When AlCu7 [No. 225] is calculated with r²SCAN, the shear modulus G is 56 GPa and the E-modulus is 150 GPa. We ran r²SCAN on Co3Ge2Zr [No. 12] and found that its B0 is 149 GPa. We ran r²SCAN on B2TaTi [No. 109] and found that its magnetic moment is 0.00 Bohr magnetons per atom. We ran r²SCAN+rVV10 on CaCo4Sb10Sn2 [No. 1] and found that its enthalpy of formation is -0.24 eV atom⁻¹. We ran r²SCAN on C2NiSr [No. 76] and found that its B0 is 111 GPa. We ran r²SCAN on Cu3MgS8 [No. 148] and found that its atomic volume is 16.8 Å3/atom. When the (01-18) surface of Al2PSi4Y3Zn2 [No. 160] is calculated with r²SCAN, the surface energy is 0.80 J m⁻². We ran r²SCAN, from the Fermi surface on N4Sc3Zr [No. 221] and found that its ⟨ħω_p⟩ is 4.94 eV. We ran r²SCAN on OZnZr2 [No. 194] and found that its B0 is 137 GPa. We ran GGA-PBEsol on the (010) surface of BiF16La2Rb4Sb [No. 1] and found that its surface energy is 0.30 J m⁻². When CaCoN2Sr [No. 12] is calculated with Boltzmann equation in r²SCAN, the ratio of coherence conductivity κc to total lattice thermal conductivity κL at room temperature (BTE with the r2SCAN functional) is 2.81 % and the mean phonon Γ/ω (r2SCAN, 300 K) is 2.1 %. We ran r²SCAN on Ge2N10Sc3Ti4 [No. 164] and found that its theoretical density is 4.97 g/cm3, its signed distance to the hull of all other phases (positive above) is 34 meV/atom, its cohesive energy is 6.08 eV atom⁻¹ and its D(EF) is 0.25 per eV per atom. When the (113) surface of Be7SiN6 [P42/nnm] is calculated with r²SCAN, the surface energy is 0.83 J m⁻². We ran HSE on Cu2S [No. 224] and found that its atomic volume is 20.5 Å3/atom. As measured, Cu2S (P43212) has a volume of 15.02 Å³/atom (diffraction). We ran r²SCAN on Co2Cs2PtTe6 [No. 14] (temperature: 300) and found that its lattice thermal conductivity κL in the c direction at room temperature from the phonon BTE with the r2SCAN functional is 1.16 W/(m·K). When the (11-26) surface of GeNi2Sr [No. 166] (no spin) is calculated with r²SCAN, the surface energy is 1.16 J m⁻².